First-principles data

| formula | space group | case | method | remark | result | expt. |
|---|---|---|---|---|---|---|
| calcium acetylide-II | - | - | PBEsol | - | mean electronic dielectric constant ε∞ 4.108; isotropically averaged refractive index n(λ → ∞) 2.027 | CaC2 (tetragonal, I4/mmm): refractive index = 1.75 (at 589 nm, single value) |
| rhombohedral FeAlO3 (iron aluminum oxide) | R32, #155 | at 4 GPa | LDA | - | magnetic moment per atom 0.00 μ_B/atom | FeAlO3 (orthorhombic, Pna21) at ambient pressure: saturation moment per atom = 0.08 μB (powder, approximate, spontaneous magnetization per Fe) |
| hexagonal LaNi4Au intermetallic | P-6m2, #187 | in the LaNi4Cu lattice | PBEsol | - | electronic density of states near the Fermi level (within about 0.2 eV) 0.917 states/eV per atom; spin polarisation near the Fermi level -35.71 %; maximum spin magnetic moment on a single atom 0.259 μ_B | - |
| trigonal Zn2SbI | P3m1, #156 | - | PBE+D3(BJ) | doubtful | Hill-averaged shear modulus GH 5.50 GPa; VRH-averaged elastic modulus E 15.52 GPa; C11 51.75 GPa; C12 46.01 GPa; C13 9.32 GPa; C33 44.89 GPa | - |
| orthorhombic SnK2Br3I3 | Fmm2, #42 | - | PBE | doubtful | unit-cell edge length b 11.65 Å | - |
| orthorhombic CdMnZnS3 (cadmium manganese zinc sulfide) | Imm2, #44 | (001) biaxial strain, ε∥ = +1.5%, ε⊥ = 0 | PBE+U | - | maximum spin magnetic moment on a single atom 4.495 μ_B | - |
| cubic ordered BaZr0.5Ti0.5O3 | Fm-3m, #225 | (001) biaxial strain, ε∥ = +4.5%, ε⊥ = 0 | PBE | - | calculated VBM–CBM gap 1.99 eV | unstrained BaZr0.5Ti0.5O3 (alloy, Pm-3m): band gap = 3.3 eV (diffuse reflectance) |
| Nb4VC5 | R-3m | - | RPBE | - | electronic density of states near the Fermi level (within about 0.2 eV) 0.423 states/eV per atom | - |
| tetragonal TaSe4 (tantalum selenide) | P4/mcc, #124 | - | r2SCAN | - | C33 145.2 GPa; C44 29.19 GPa; Poisson's ratio (Hill) 0.217; polycrystalline P-wave velocity 3.887 km s⁻¹; polycrystalline transverse sound velocity 2.338 km s⁻¹; θD from elastic constants 271.0 K | - |
| trigonal Ga3PAs2 | P3m1, #156 | - | PBE | - | C33 140.4 GPa; C44 39.30 GPa; Poisson's ratio (Hill) 0.228; empirically estimated Vickers hardness 6.658 GPa; polycrystalline P-wave velocity 5.134 km s⁻¹; polycrystalline transverse sound velocity 3.047 km s⁻¹ | - |
| cubic perovskite PZO | - | - | rVV10 | - | Poisson's ratio (Hill) 0.286; polycrystalline P-wave velocity 5.817 km s⁻¹; polycrystalline transverse sound velocity 3.182 km s⁻¹; θD from elastic constants 430.5 K | - |
| γ′-Fe4C | - | - | r2SCAN | - | magnetic moment per atom 2.13 μ_B/atom | - |
| Ge2TeSe | R3m | -1% biaxial strain in the (0001) plane | PBEsol | - | unit-cell parameter a 4.006 Å; lattice parameter c 41.03 Å; density 6.149 g cm⁻³; average nearest-neighbour interatomic distance 2.734 Å; d_min(Ge–first shell) 2.667 Å; longest Ge–neighbour distance in the first coordination sphere 3.097 Å | - |
| tetragonal ordered InP0.6As0.4 | I-4m2, #119 | - | PBEsol+D3(BJ) | - | mean atomic volume 26.2 A^3/atom | - |
| LaLi2Al3 | P6/mmm | - | MACE-MPA-0 (machine-learned potential) | without LO-TO splitting | top zone-centre optical mode 468 1/cm | - |
| rhombohedral GaScO3 (gallium scandium oxide) | R32, #155 | - | PBEsol | - | C33 286.8 GPa; C44 77.23 GPa; Poisson's ratio (Hill) 0.317; polycrystalline P-wave velocity 7.844 km s⁻¹; polycrystalline transverse sound velocity 4.057 km s⁻¹; θD from elastic constants 614.0 K | - |
| Ru3Co2Ni | P4/mmm | - | SevenNet-l3i5 (machine-learned potential) | - | mean atomic volume 12.1 A^3/atom | - |
| trigonal InGa5N6 (indium gallium nitride) | P31m, #157 | under biaxial strain of +1% in the (10-10) plane | PBEsol | - | lattice parameter c 5.317 Å; density 6.244 g cm⁻³; average nearest-neighbour interatomic distance 1.967 Å; d_min(Ga–first shell) 1.931 Å; longest Ga–neighbour distance in the first coordination sphere 1.985 Å; (10-10) out-of-plane strain -0.652 % | - |
| BaHgO2 | R-3m | - | PBE | - | calculated VBM–CBM gap 2.29 eV | - |
| rhombohedral RhAl4 intermetallic | R-3m, #166 | - | LDA | - | mean atomic volume 15.0 A^3/atom | - |
| hexagonal close-packed thallium metal | - | at 1.5 GPa | r2SCAN | - | electronic density of states near the Fermi level (within about 0.2 eV) 0.412 states/eV per atom; average band velocity magnitude at EF 11.54 10⁵ m/s | - |
| trigonal Co3Pd intermetallic | P-3m1, #164 | - | PET-OMat-S (machine-learned potential) | - | formation energy from the elements 0.07 eV/atom | - |
| trigonal AlIn2P2As | P3m1, #156 | - | PBEsol | - | formation energy from the elements -0.27 eV/atom | - |
| Cu2CaSr2Bi2O8 (Bi2212) | I4/mmm, #139 | at 1.5 GPa | PBE+D3(BJ) | - | electronic density of states near the Fermi level (within about 0.4 eV) 0.163 states/eV per atom | - |